Simulation summary

DFT (r2SCAN) gives CSi₃ (P4̄m2, No. 115) a wavenumber of the lowest-lying optical phonon at the Brillouin zone centre (negative if imaginary) of 204.7 cm-1.
EAM (force field) predicts that hcp Ru (P63/mmc) (+2.25% biaxial strain in the (0001) plane, other dimensions held) has a wavenumber of the lowest-lying optical phonon at the Brillouin zone centre (negative if imaginary) of 192.8 cm-1.
MACE-MPA-0 (machine-learned potential) predicts that Ni₃Ru₃Sc₂C₂ (P4̄m2, No. 115) has a wavenumber of the lowest-lying optical phonon at the Brillouin zone centre (negative if imaginary) of -41.02 cm-1.
MACE-MPA-0 (machine-learned potential) gives rock-salt InN (Fm-3m) (-0.75% biaxial strain in the (001) plane) a wavenumber of the lowest-lying optical phonon at the Brillouin zone centre (negative if imaginary) of 178.0 cm-1.
DFT (PBE) gives chalcopyrite BeSiN2 (I-42d) (-1.2% uniaxial strain along [001]) a wavenumber of the lowest-lying optical phonon at the Brillouin zone centre (negative if imaginary) of 439.2 cm-1, a mean clamped-ion dielectric constant of 4.572, a directionally averaged long-wavelength refractive index of 2.138 and a double refraction (n_e − n_o) of 0.007.
DFT-LDA gives hcp Ir (P63/mmc) (at 5 GPa) a wavenumber of the lowest-lying optical phonon at the Brillouin zone centre (negative if imaginary) of 132.8 cm-1.
PBE+D3(BJ) predicts that Cs₃BrI₂ (C2/m, No. 12) has a wavenumber of the lowest-lying optical phonon at the Brillouin zone centre (negative if imaginary) of 36.17 cm-1.
PET-OMat-S (machine-learned potential) gives Heusler SnFeCo₂ (Fm3̄m, No. 225) a wavenumber of the lowest-lying optical phonon at the Brillouin zone centre (negative if imaginary) of 173.4 cm-1.
DFT-LDA gives AlGaAsSb (R3m, No. 160) a wavenumber of the lowest-lying optical phonon at the Brillouin zone centre (negative if imaginary) of 50.36 cm-1.
PET-OMAD-S (machine-learned potential) predicts that zinc-blende GeC (F-43m) (+3.6% uniaxial strain along [111], other dimensions held) has a wavenumber of the lowest-lying optical phonon at the Brillouin zone centre (negative if imaginary) of 605.9 cm-1.
MACE-MPA-0+D3(BJ) (machine-learned potential) predicts that GaIn₃P₄ (P4̄m2, No. 115) ((001) plane strained biaxially by -0.8%) has a wavenumber of the lowest-lying optical phonon at the Brillouin zone centre (negative if imaginary) of 60.34 cm-1.
DFT (PBEsol) gives AgRu (P4/mmm, No. 123) a wavenumber of the lowest-lying optical phonon at the Brillouin zone centre (negative if imaginary) of 129.2 cm-1.
PET-MAD-S 1.6+D3(BJ) (machine-learned potential) gives Cd₂SeTe (R3m, No. 160) a wavenumber of the lowest-lying optical phonon at the Brillouin zone centre (negative if imaginary) of 30.41 cm-1.
SevenNet-0 (machine-learned potential) gives BaZrS3 (P63/mmc) a wavenumber of the lowest-lying optical phonon at the Brillouin zone centre (negative if imaginary) of -53.62 cm-1.
r²SCAN+rVV10 predicts that GeSb₂S₂Te₂ (R3m, No. 160) has a wavenumber of the lowest-lying optical phonon at the Brillouin zone centre (negative if imaginary) of 37.65 cm-1.
SevenNet-0 (machine-learned potential) gives rock-salt HfC (Fm3̄m, No. 225) ((001) in-plane biaxial strain of +1%, no out-of-plane cell relaxation) a wavenumber of the lowest-lying optical phonon at the Brillouin zone centre (negative if imaginary) of 314.7 cm-1.
DFT-LDA gives KCdBi (P4/nmm) (on the lattice of KMgBi) a wavenumber of the lowest-lying optical phonon at the Brillouin zone centre (negative if imaginary) of 23.96 cm-1.
DFT (r2SCAN) predicts that MgZnO2 (P-4m2) (+1.5% biaxial strain in the (001) plane, other dimensions held) has a wavenumber of the lowest-lying optical phonon at the Brillouin zone centre (negative if imaginary) of 191.8 cm-1 and a mean clamped-ion dielectric constant of 3.474.
DFT (PBEsol) predicts that AlIn₂N₃ (Imm2, No. 44) (under uniaxial strain of -3.6% in the [001] direction) has a wavenumber of the lowest-lying optical phonon at the Brillouin zone centre (negative if imaginary) of 113.0 cm-1.
DFT (PBEsol) gives Al₂NP (P3m1, No. 156) ((0001) in-plane biaxial strain of +2%, no out-of-plane cell relaxation) a wavenumber of the lowest-lying optical phonon at the Brillouin zone centre (negative if imaginary) of 147.7 cm-1.
DFT-LDA gives Sn₃Hg₃Ni₄ (P2/m, No. 10) a wavenumber of the lowest-lying optical phonon at the Brillouin zone centre (negative if imaginary) of 50.81 cm-1.
LAK predicts that a sheet of MoTe2 has a wavenumber of the lowest-lying optical phonon at the Brillouin zone centre (negative if imaginary) of 115.0 cm-1.
SevenNet-l3i5 (machine-learned potential) predicts that HgCd₂S₂Se (P3m1, No. 156) has a wavenumber of the lowest-lying optical phonon at the Brillouin zone centre (negative if imaginary) of 26.34 cm-1.
DFT (PBE) predicts that wurtzite AlP has a wavenumber of the lowest-lying optical phonon at the Brillouin zone centre (negative if imaginary) of 105.0 cm-1.
DFT (PBEsol) predicts that Ge2CO6 (C2) has a wavenumber of the lowest-lying optical phonon at the Brillouin zone centre (negative if imaginary) of 131.8 cm-1.
In the lab, unstrained ZnKF3 (Pm-3m) shows an electronic permittivity of 2.17 (single crystal, infrared reflectivity at room temperature) and a refractive index of 1.53 (at 589 nm). DFT (PBEsol) gives perovskite ZnKF₃ (under uniaxial strain of -1% in the [001] direction) a wavenumber of the lowest-lying optical phonon at the Brillouin zone centre (negative if imaginary) of 121.2 cm-1, a mean clamped-ion dielectric constant of 2.405, a directionally averaged long-wavelength refractive index of 1.551 and a double refraction (n_e − n_o) of -0.001.
PET-OMat-S+D3(BJ) (machine-learned potential) gives a sheet of SnS2 a wavenumber of the lowest-lying optical phonon at the Brillouin zone centre (negative if imaginary) of 190.9 cm-1.
PBE+D3(BJ) predicts that Sb₂S₃ (R3̄m, No. 166) ((0001) plane strained biaxially by +1.5%) has a wavenumber of the lowest-lying optical phonon at the Brillouin zone centre (negative if imaginary) of 55.04 cm-1.
DFT (PBEsol) predicts that rhombohedral GeTe (under uniaxial strain of +1% in the [112̄0] direction) has a wavenumber of the lowest-lying optical phonon at the Brillouin zone centre (negative if imaginary) of 62.03 cm-1.
DFT (PBEsol) predicts that GaAlP2 (P3m1) (-1% uniaxial strain along [11-20]) has a wavenumber of the lowest-lying optical phonon at the Brillouin zone centre (negative if imaginary) of 86.04 cm-1, a mean clamped-ion dielectric constant of 9.432 and a directionally averaged long-wavelength refractive index of 3.071.
SevenNet-0 (machine-learned potential) gives Ba2LiAlO4 (P4/mmm) a wavenumber of the lowest-lying optical phonon at the Brillouin zone centre (negative if imaginary) of 84.37 cm-1.
DFT (PBE) gives a nanosheet of MoSTe (in-plane strain: +2%, biaxial) a wavenumber of the lowest-lying optical phonon at the Brillouin zone centre (negative if imaginary) of 156.1 cm-1.